AlGaLi (Cmmm, orthorhombic) by PBEsol with the coupling to phonons => γ 3.21 mJ/(mol K²)
Se4SnZn2 (I-4, tetragonal) by perturbation theory for the dielectric response (r2SCAN) => ε∞ (polaron model input) 7.27
Ac3Bi5Ti (P63/mcm, hexagonal) by GGA-PBEsol => PBEsol orientation-averaged coefficient of linear thermal expansion α at 300 K in the full quasiharmonic approximation 15.2 10⁻⁶/K, magnitude ratio of negative to positive mode contributions to the CTE at 300 K (PBEsol) 0.0 %, mean linear CTE mismatch vs 21 × 10⁻⁶/K at 300 K (PBEsol) 7.0 10⁻⁶/K
Ac2Al2I (P63/mmc, hexagonal) by r2SCAN meta-GGA => phonon-limited resistivity along the most conductive direction at 300 K 22.12 micro-ohm cm, ratio of the largest to the smallest principal resistivity 13.53, r2SCAN electron-phonon resistivity at 77 K in the Ziman approximation 6.15 micro-ohm cm, r2SCAN relative temperature coefficient of the electron-phonon resistivity, d(ln ρ)/dT, at 300 K 0.353 % per K, Drude relaxation time at 300 K (r2SCAN) 18.1 fs, plasma energy ħω_p (r2SCAN) 2.91 eV
GaSeI (Pmn21) by HSE06+D3 => calculated bandgap energy 2.0 eV
TlLuS2 (R-3m) by r2SCAN+rVV10 (remark: without LO-TO splitting) => top zone-centre optical mode 288 cm-1
InSeI (Pnma) by HSE06+D3 => heat of formation -0.6 eV atom⁻¹
BiIn (P4/nmm, tetragonal) by r2SCAN+rVV10 => D_calc 8.79 g/cm3, energy relative to competing phases 12 meV atom⁻¹, crystal binding energy relative to isolated atoms 2.61 eV atom⁻¹, Fermi-level density of states 0.19 per eV per atom
NaSrSb (Pnma) by r2SCAN+rVV10 => D_calc 4.07 g/cm3, energy relative to competing phases 7 meV atom⁻¹, crystal binding energy relative to isolated atoms 2.98 eV atom⁻¹
H6Mn2Y (F-43m, cubic) by r2SCAN meta-GGA => heat of formation -0.4 eV atom⁻¹
EuS2 (P21/c, monoclinic) by r2SCAN meta-GGA => D_calc 5.44 g/cm3, energy relative to competing phases 38 meV atom⁻¹, crystal binding energy relative to isolated atoms 4.36 eV atom⁻¹, Fermi-level density of states 1.10 per eV per atom
ReVW (P4mm, tetragonal) by r2SCAN meta-GGA => calculated bandgap energy 0.0 eV
I2OSSc2 (P21/m, monoclinic) by vdW-DF-cx => net spin moment 0.0 Bohr magnetons per atom
CsFO2Se (Cm, monoclinic) by r2SCAN meta-GGA => pressure coefficient of the mean refractive index 35.91 10⁻³ per GPa, highest photoelastic stress coefficient 20.5 per TPa, largest longitudinal-mode acousto-optic figure of merit 45.13 10⁻¹⁵ s³/kg
wolframite-type O4ScTa, temperature: 300 by Boltzmann equation in PET-MAD, on a structure that the potential relaxed and DFT didn't => average lattice thermal conductivity at 300 K from the Boltzmann transport equation with a machine-learned potential 8.63 W m⁻¹ K⁻¹, MLIP-BTE lattice thermal conductivity κL in the best-conducting direction at 300 K 11.25 W m⁻¹ K⁻¹, MLIP-BTE phonon thermal conductivity at 300 K, minimised over all directions 5.76 W m⁻¹ K⁻¹, κph anisotropy ratio (max/min, 300 K, MLFF + BTE) 1.95, average lattice thermal conductivity without isotope scattering at 300 K from the Boltzmann transport equation with a machine-learned interatomic potential 8.64 W m⁻¹ K⁻¹, mean relative phonon linewidth at 300 K (BTE, machine-learning potential) 1.8 %
Cl7Ga2I (C2, monoclinic) by r2SCAN meta-GGA => I EFG Vzz 206.65 10²¹ V/m², EFG asymmetry parameter η at I 0.00, highest pure quadrupole resonance frequency of iodine-127 1031.3 MHz
H3Pd2Sr (Immm, orthorhombic) by GGA-PBEsol => net spin moment 0.0 Bohr magnetons per atom
AsHLi2Ni (P4/mmm, tetragonal) by r2SCAN meta-GGA => atomic volume 10 Å^3/atom
orthorhombic InS by HSE06 hybrid DFT => calculated Eg^dir 2.24 eV [expt.: smallest direct gap = 2.58 eV (orthorhombic, single crystal, 10 K, optical absorption)]
ReTe2Zr6 (P-62m, hexagonal) by r2SCAN meta-GGA => net spin moment 0.0 Bohr magnetons per atom
Ta2ReTc (Fm-3m) by r2SCAN meta-GGA => electrical resistivity due to phonon scattering at 300 K in the direction of highest conductivity, calculated with r²SCAN 4.30 micro-ohm cm, resistivity ratio of the least conductive to the most conductive direction at the r2SCAN level 1, r2SCAN electron-phonon resistivity at 77 K in the Ziman approximation 0.55 micro-ohm cm, r2SCAN relative temperature coefficient of the electron-phonon resistivity, d(ln ρ)/dT, at 300 K 0.37 % per K, electron mean free time in the Drude model at 300 K 45.1 fs, plasma energy ħω_p (r2SCAN) 5.02 eV
KPb2SbTe4 (P63/mmc, hexagonal) by r2SCAN+rVV10 => static dielectric constant ε0 73
RuSbTa (F-43m, cubic) by r2SCAN meta-GGA => net spin moment 0.0 Bohr magnetons per atom
O7Sc2Ti2 (C2/m, monoclinic) by r2SCAN meta-GGA => heat of formation -3.5 eV atom⁻¹
CaSiSr (P4/nmm, tetragonal) by r2SCAN meta-GGA => net spin moment 0.0 Bohr magnetons per atom
O3ScTi (Pnma, orthorhombic) by r2SCAN+U => heat of formation -3.5 eV atom⁻¹
P3Pd5Sr (Cmcm, orthorhombic) by PBEsol, at 300 K with vibrations => PBEsol volume at 300 K including vibrational effects 16.81 Å^3/atom
Bi2PbTe4 (R-3m, rhombohedral), temperature: 300 by Boltzmann equation in PET-MAD (on a structure that the potential relaxed and DFT didn't) => thermal-conductivity-weighted median phonon mean free path at 300 K from the BTE with a machine-learning interatomic potential 19.8 nm
rhombohedral BiFeO3 (R3c) by r2SCAN meta-GGA => atomic volume 12 Å^3/atom [expt.: volume = 12.46 Å³/atom (298 K, diffraction)]
BaClO2Sb (Cmcm, orthorhombic) by HSE06+D3 => heat of formation -2.3 eV atom⁻¹
CaGaN (P4/nmm, tetragonal) by r2SCAN meta-GGA => bandwidth of hyperbolic dispersion 0.70 eV, C* (CIE L*C*h) 18, CIELAB L* 64, a* 12, b* component in CIE L*a*b* color space 13, lowest plasma energy Ep over electric-field directions 1.92 eV
NaMo6S8 (R-3) by GGA-PBEsol => net spin moment 0.0 Bohr magnetons per atom